cubic diamond (carbon), (111) face, 8.2-Å-thick slab passivated with hydrogen
functional: GGA-PBEsol
calculated direct band gap: 2.851 eV
experimental value: bulk C (Fd-3m): smallest direct gap 7.3 eV (ultraviolet reflectance with Kramers-Kronig analysis)

rock-salt CaO (space group Fm-3m), (110) surface, 10.2 Å film
functional: PBE+D3(BJ)
calculated direct band gap: 2.210 eV
experimental value: bulk CaO (NaCl structure, Fm-3m): smallest direct gap 6.88 eV (2 K, at X)

trigonal Mg2 O3 Zn1(10-10) surface (space group P-3m1), t_film = 10.4 Å
functional: r2SCAN+D4
calculated direct band gap: 0.359 eV

corundum-type In2O3 (space group R-3c), (0001) surface, 9.8 Å film
functional: PBE0@PBE
calculated direct band gap: 3.349 eV
experimental value: bulk In2O3 (cubic, Ia-3): band gap 2.8 eV

HfZrS4 (space group C2/m)
functional: HSE06@PBE
calculated direct band gap: 1.677 eV

NaI, (110) film, about 11 Å thick
functional: HSE06@PBE
calculated direct band gap: 4.105 eV

monoclinic Cd2 Hg1 Mg1 Se4(010) surface (space group Cm), t_film = 8.6 Å
functional: HSE06@PBE
calculated direct band gap: 2.197 eV

InAlSb2 (space group P3m1), (11-20) surface, 6.7 Å film
functional: PBE0@PBE
calculated direct band gap: 2.193 eV